Crystal & expt. & Theory & Atomic volume [Å³/atom] \\
\hline
B1 indium nitride & InN (P63mc): volume = 15.39 Å³/atom (diffraction) & optB88-vdW & 13.3 \\